Calculated properties

Task: estimate the r2SCAN result for Nb2CuZn3 in P63/mmc.
Answer: E_f -0.16 eV/atom

In experiments on Bi2S3 (Pnma), the formation enthalpy is -143 kJ/mol, or -0.297 eV per atom.
Task: estimate the r2SCAN+D4 result for bismuthinite (Bi2S3) in Pnma.
Answer: E_f -0.45 eV/atom

Task: estimate the r2SCAN result for KMoS in P63/m.
Answer: E_f -0.73 eV/atom

Task: estimate the r2SCAN result for CaBeO2 in I-42d.
Answer: E_f -2.91 eV/atom

Task: estimate the r2SCAN result for Pr2NiAs2 in P6_3/mmc.
Answer: E_f -1.38 eV/atom

Q: What does r2SCAN give for CaBe2Ge2 in P4/nmm?
A: The E_f is -0.31 eV/atom.

Measurements on VS (B8, P63/mmc) find a formation enthalpy of -188 kJ/mol (298 K).
Task: estimate the r2SCAN+rVV10 result for VS in Cmcm.
Answer: E_f -1.27 eV/atom

Task: estimate the r2SCAN+U result for AlVO4 in P-1.
Answer: E_f -2.79 eV/atom

Task: estimate the r2SCAN+rVV10 result for CsTlCdTe3 in Cc.
Answer: E_f -0.63 eV/atom

As measured, CaSn3 (Pm-3m) has a formation enthalpy of -43 kcal/mol (298 K).
Q: What does LDA give for CaSn3 in Pm-3m?
A: The E_f is -0.48 eV/atom.

Task: estimate the r2SCAN+D4 result for Li4Au2Te3 in P-3m1.
Answer: E_f -0.72 eV/atom

Q: What does r2SCAN give for SrCaIn4As4 in P-3m1?
A: The E_f is -0.79 eV/atom.

Task: estimate the r2SCAN+U result for TlPbCuSiO4 in P2_1/c.
Answer: E_f -1.76 eV/atom

Q: What does r2SCAN+U give for Zn5Be4Fe3Si6O24 in P1?
A: The E_f is -2.54 eV/atom.

Q: What does r2SCAN give for Ca3P2F4 in C222_1?
A: The E_f is -3.09 eV/atom.

Task: estimate the LDA result for CaDy3Ni6P6O2 in P4mm.
Answer: E_f -1.56 eV/atom